Experiment gives CsGaS3 (P21/c) an optical gap of 2.78 eV (at an unstated temperature, by diffuse reflectance spectroscopy, on a powder). When CsGaS3 (space group P21/c) is calculated with HSE06, the theoretical band-gap energy is 3.64 eV.